With r2SCAN meta-GGA, we obtain for Al₇Ga₄Pu₃ (space group C2/m) an intraband plasma frequency of 1.64 eV, a root mean square (RMS) electron velocity on the Fermi surface of 1.96 ×10⁵ m/s, a λ × ρ0 of 41.1 ×10⁻¹⁶ Ω m², a plasma frequency along the direction where it is lowest of 1.38 eV, a largest principal value of ωp of 1.77 eV and a ρ × λ (best axis) of 35.8 ×10⁻¹⁶ Ω m².

Calculations on A15 PtTi₃ with r2SCAN meta-GGA yield an interband imaginary permittivity ε″ at 3 eV of 10 and an interband imaginary permittivity ε″ at 5 eV of 11.

With r2SCAN+rVV10, we obtain for PdN₂F₂ (space group C2/m) a mean net atomic charge of Pd from Bader analysis of 1.17 e, a mean net atomic charge of N from Bader analysis of 0.00 e and a mean net atomic charge of F from Bader analysis of -0.58 e.

With r2SCAN shifted to the HSE06 gap, we obtain for low-temperature monoclinic BiBaO₃ (space group P2₁/c) a computed onset–gap separation (E_onset − E_gap) of 1.09 eV, a direct absorption edge (α = 10 μm⁻¹) of 1.81 eV, a direct optical absorption coefficient α at λ = 589 nm of 56 per μm and an ideal solar cell efficiency for a 0.5 μm thick absorber with direct absorption only of 7.3 %.

With r2SCAN+rVV10 shifted to the HSE06 gap, we obtain for CsCuTe (space group C2/m) a static refractive index n(0) of 2.36, an electronic dielectric constant of 5.58, a refractive index n (λ = 589 nm) of 2.62, a static electronic birefringence of 0.410, a birefringence at 589 nm of 0.636 and a direct absorption edge (α = 1 μm⁻¹) of 2.24 eV.

With HSE06 hybrid DFT, we obtain for C₁₅H₈BrNS₂ (space group P-1) a computed min. direct gap of 2.84 eV and a computed band gap with SOC of 2.84 eV.

With r2SCAN+rVV10, we obtain for N2S3O2 (space group C2/c) an electron effective mass m* of 4.10 m_0.

With r2SCAN meta-GGA, we obtain for ordered CaIrIn₁.₅Ga₀.₅ (space group Cm) a hyperbolic window width of 0.00 eV and a ⟨ε2^inter⟩ (800–2500 nm) of 27.

Calculations on Pt₃Cs₂Po₄ (space group Fmmm) with r2SCAN+rVV10 shifted to the HSE06 gap yield a static refractive index n(0) of 3.26, an electronic dielectric constant of 10.6, a refractive index n (λ = 589 nm) of 4.20, a static electronic birefringence of 0.252, a birefringence at 589 nm of 0.624 and a direct absorption edge (α = 1 μm⁻¹) of 1.17 eV.

With r2SCAN+U, we obtain for MnCuAg₂F₈ (space group I-4m2) a crystal density of 5.05 g/cm3.

Calculations on AuSrO₂ (space group C2/m) with r2SCAN + SOC yield a r²SCAN bandgap including SOC of 1.80 eV.

With r2SCAN meta-GGA, we obtain for Pt₉Mg₂Sb (space group P4/mmm) a Sb NQCC (absolute value) of 86.8 MHz and a Sb NQR frequency ν_NQR (highest line) of 26.0 MHz.

Calculations on Mn₅NbTi₄ (space group P4/mmm) with r2SCAN meta-GGA yield a ρλ along the worst axis of 29.4 ×10⁻¹⁶ Ω m² and a current spin polarisation P of -35 %.

With r2SCAN meta-GGA, we obtain for La3Ge4 (space group Cmcm) a ΔHf of -0.86 eV/atom.

With r2SCAN meta-GGA, we obtain for Ni₂LuSi₂ (space group I4/mmm) a DOS at EF of 0.60 per eV per atom.

Calculations on ScTiSe3 (space group C2/m) with r2SCAN meta-GGA yield a Sc 3d PDOS at EF (states/eV/Sc atom) of 0.097, a Ti 3d PDOS at EF (states/eV/Ti atom) of 0.61 and a Se 4p PDOS at EF (states/eV/Se atom) of 0.035.

With r2SCAN meta-GGA, we obtain for Sr4MgIn (space group P4/mmm) a m(Mg) of -0.03 Bohr magnetons and a m(In) of 0.09 Bohr magnetons.

With r2SCAN meta-GGA, we obtain for Al₄Ga₃PtSr₂ (space group P-4m2) a nearest-neighbour Ga–Al distance of 2.54 Å, a nearest-neighbour Pt–Al distance of 2.54 Å and a nearest-neighbour Sr–Ga distance of 3.32 Å.

Calculations on C₆H₆CaCl₂N₂O (space group Pc) with r2SCAN+rVV10 yield a volume per atom of 13.0 Å^3/atom. As measured, it has a volume of 13.49 Å³/atom (293 K, diffraction).

Calculations on ScNa₃Si₂O₇ (space group Pnma) with r2SCAN shifted to the HSE06 gap yield a refractive index na at 589 nm of 1.63, a refractive index for 589 nm light polarised parallel to the b-axis of 1.63 and a refractive index along the c axis at 589 nm of 1.64.

With r2SCAN+rVV10, we obtain for AgGdSrTe₂Se (space group Cmcm) a nearest-neighbour Ag–Se distance of 2.67 Å, a nearest-neighbour Ag–Te distance of 2.77 Å, a nearest-neighbour Gd–Se distance of 2.96 Å and a nearest-neighbour Sr–Se distance of 3.15 Å.

Calculations on Tb4FeGa12 (space group Im-3m) with r2SCAN meta-GGA yield a modulus of rigidity of 55.6 GPa, an elastic modulus of 137 GPa, a Poisson ratio of 0.23, a crystal density of 8.11 g/cm3, a bulk modulus B of 83.5 GPa and an AU of 0.00.

Calculations on stenonite (Sr₂AlCO₃F₅) with r2SCAN shifted to the HSE06 gap yield a refractive index for 589 nm light polarised parallel to the b-axis of 1.47, an index of refraction at 589 nm along a principal axis tilted 16° from a of 1.54 and a principal refractive index at 589 nm (axis inclined 31° to c) of 1.55. In the lab, it shows a refractive index of 1.527 (stenonite, monoclinic, at 589 nm, single value).

Calculations on OsTlNa₂Br₈ (space group P2/m) with r2SCAN+rVV10 yield a mean net atomic charge of Na from Bader analysis of 0.86 e, a mean net atomic charge of Tl from Bader analysis of 1.01 e, a mean net atomic charge of Os from Bader analysis of 1.01 e and a mean net atomic charge of Br from Bader analysis of -0.47 e.

With r2SCAN+rVV10, we obtain for C₁₇H₁₁Br₂NO₂ (space group P-1) an electron occupation of the 2p subshell per carbon atom of 2.7, a normalized first moment of the occupied C 2p projected density of states about the VBM of -5.10 eV, an electron occupation of the 1s subshell per hydrogen atom of 0.7, a normalized first moment of the occupied H 1s projected density of states about the VBM of -5.86 eV, an electron occupation of the 2p subshell per oxygen atom of 4.6 and a normalized first moment of the occupied O 2p projected density of states about the VBM of -3.99 eV.

Calculations on Cr₂PbKF₉ (space group Pnma) with r2SCAN+U shifted to the HSE06 gap yield a direct absorption edge (α = 1 μm⁻¹) of 5.61 eV, a computed onset–gap separation (E_onset − E_gap) of 0.15 eV, a direct absorption edge (α = 10 μm⁻¹) of 6.65 eV, a direct optical absorption coefficient α at λ = 589 nm of 0.00 per μm and an ideal solar cell efficiency for a 0.5 μm thick absorber with direct absorption only of 0.0 %.

Calculations on Ga₉Pd₂Mg₃ (space group Immm) with r2SCAN meta-GGA yield a principal component of the electric field gradient at the palladium site of 1.86 ×10²¹ V/m², an EFG asymmetry parameter η at the Pd site of 0.23, a Pd NQCC (absolute value) of 29.6 MHz and a Pd NQR frequency ν_NQR (highest line) of 8.80 MHz.

With r2SCAN meta-GGA, we obtain for V2RhIr3 (space group Cmmm) a log-log slope of magnetic moment versus volume of 4.52 and a bulk modulus B of 307 GPa.

Calculations on PuLiK₂Br₆ (space group P2₁/c) with HSE06 hybrid DFT yield a computed min. direct gap of 3.46 eV.

Calculations on GaNa₄KO₄ (space group Pbca) with r2SCAN meta-GGA yield a mean net atomic charge of K from Bader analysis of 0.80 e, a mean net atomic charge of Na from Bader analysis of 0.85 e, a mean net atomic charge of Ga from Bader analysis of 1.75 e and a mean net atomic charge of O from Bader analysis of -1.49 e.

With r2SCAN meta-GGA, we obtain for SrPd8Cu4 (space group I4/mmm) a Cu–Cu nearest-neighbor distance of 2.48 Å, a nearest-neighbour Pd–Cu distance of 2.57 Å, a Pd–Pd nearest-neighbor distance of 2.66 Å and a nearest-neighbour Sr–Pd distance of 3.14 Å.

Calculations on Ca3Cu8Zn (space group R3m) with r2SCAN meta-GGA yield an unscreened free-electron (Drude) plasma energy of 3.73 eV, a minimum unscreened plasma energy over polarizations of 3.27 eV, a lowest plasmon energy of 10.07 eV, a plasmonic figure of merit −ε′/ε″ at 633 nm of 0.76, a solar absorptance of an opaque sample of 30 % and a visible transmittance T_vis at a film thickness of 10 nm of 37 %.